* rutile IrO2: MACE-MPA-0 (machine-learned potential) volume per atom 11.1 Å³/atom [expt.: volume 10.68 Å³/atom (diffraction)]
* YScGaN3 (P3m1), ε_biax = -2.4% in the (0001) plane: DFT-PBEsol lowest zone-centre optic mode frequency (negative when imaginary) 102.5 cm-1, relative permittivity εr (electronic contribution, averaged over directions) 10.01, static refractive index n(0) averaged over directions 3.164
* Ta5P6 (P6_3/mcm), uniaxial strain ε = +3% along [11-20]: PET-OMat-S (machine-learned potential) volume per atom 17.0 Å³/atom
* Se (P3121), -1.6% biaxial strain in the (0001) plane: r2SCAN+D3(BJ) (remark: doubtful: it relaxed to a cell whose proportions differ from the given one's by over 8%) calculated minimum direct band gap 1.097 eV [expt.: unstrained Se (P3221): smallest direct gap 1.95 eV (at an unstated temperature)]
* AlBN2 (C2/m): DFT (r2SCAN) calculated minimum direct band gap 3.399 eV
* GaAlAsSb (R3m): revTPSS hole conductivity effective mass (directional harmonic mean) 0.112 m_e
* Pd3Au (I4/mmm): DFT (LDA) DOS near EF (about ±0.2 eV) 1.434 states/eV per atom
* Sr3Ru2O5Br2 (I4/mmm): DFT (LDA) DOS near EF (about ±0.4 eV) 0.619 states/eV per atom
* hexagonal YPdAl (P-62m): DFT-PBE volume per atom 20.1 Å³/atom
* ordered Si0.125Ge0.875 (P-43m), ε_biax = +2% in the (110) plane: MACE-MPA-0 (machine-learned potential) (remark: without LO-TO splitting) highest-frequency Γ mode without LO–TO splitting 329 cm-1
* α-NiS (P63/mmc), +3.6% biaxial strain in the (0001) plane, other dimensions held: DFT (LDA) DOS near EF (about ±0.2 eV) 0.706 states/eV per atom, mean Fermi velocity ⟨vF⟩ 3.489 10⁵ m/s, strain-induced change in total energy 36.09 meV per atom, average in-plane normal stress (+ tensile, − compressive) 11.89 GPa
* B3SbP4 (P-4m2), cell parameters taken from B3AlP4: hybrid DFT (HSE06) calculated E_gap 0.00 eV
* Cd2MgZnTe4 (Aem2): DFT-PBE volume per atom 34.0 Å³/atom
* WN (F-43m): DFT-PBEsol formation energy 0.08 eV/atom [expt.: WN (phase not stated): formation enthalpy -24 kJ/mol]
* NaCl-type CeP: DFT-PBEsol (remark: doubtful) DOS near EF (about ±0.2 eV) 2.088 states/eV per atom, spin polarization around the Fermi energy 43.27 %
* rock-salt ZrN: DFT-PBE volume per atom 12.1 Å³/atom [expt.: volume 11.99 Å³/atom (diffraction)]
* Fe2PtB2 (Cmcm): DFT-PBE net spin moment 0.73 μB per atom
* VSnPtSe6 (P3m1): rev-vdW-DF2 volume per atom 22.5 Å³/atom
* TaWS4 (Cm), uniaxial strain ε = +3.6% along [100]: PBE+D3(BJ) longest W–X distance (X = first-shell neighbor) 2.430 Å, average transverse strain -0.217 %
* Li2InSb (P4/mmm), ε_biax = +1.6% in the (001) plane: PBE+D3(BJ) (remark: doubtful) mean Fermi velocity ⟨vF⟩ 9.600 10⁵ m/s
* C14 TiZn2 (P63/mmc): DFT-PBE (remark: doubtful) DOS near EF (about ±0.4 eV) 1.098 states/eV per atom
* SnGeSTe (R3m): rev-vdW-DF2 formation energy -0.31 eV/atom
* Al3PAs2 (Imm2), pressure: 3 GPa: DFT-PBE lowest zone-centre optic mode frequency (negative when imaginary) 91.47 cm-1
* Li2VNbSe6 (P4/m): DFT-PBEsol DOS near EF (about ±0.2 eV) 0.411 states/eV per atom
* HfTiB4 (P6/mmm), +3.6% uniaxial strain along [0001]: DFT (r2SCAN) lowest zone-centre optic mode frequency (negative when imaginary) 208.2 cm-1
* RuPd2Co3Si3 (Amm2): optB88-vdW (remark: doubtful: it includes the strain energy of another functional's geometry) formation energy -0.37 eV/atom
* CoCuRh4O8 (F-43m): revPBE (remark: doubtful) DOS near EF (about ±0.4 eV) 0.405 states/eV per atom, spin polarization around the Fermi energy -25.60 %
* PtAgCu4 (Pm), -0.5% biaxial strain in the (001) plane: DFT-PBE DOS near EF (about ±0.2 eV) 0.290 states/eV per atom
* GaS, 2D slab, uniaxial ΔL/L0 = +1% along the in-plane direction orthogonal to a shortest lattice vector: PW91 calculated E_gap 2.20 eV
* ordered Si0.5Sn0.5 (Pmma), ε_biax = -3.6% in the (100) plane: vdW-DF-C09 volume per atom 26.1 Å³/atom
* BiFeO3 (R3c): SevenNet-0 (machine-learned potential) (remark: not the ground state) volume per atom 12.9 Å³/atom [expt.: volume 12.46 Å³/atom (298 K, diffraction)]
* LuBiSc2O6 (P4/mmm): DFT (LDA) (remark: doubtful) hole conductivity effective mass (directional harmonic mean) 0.899 m_e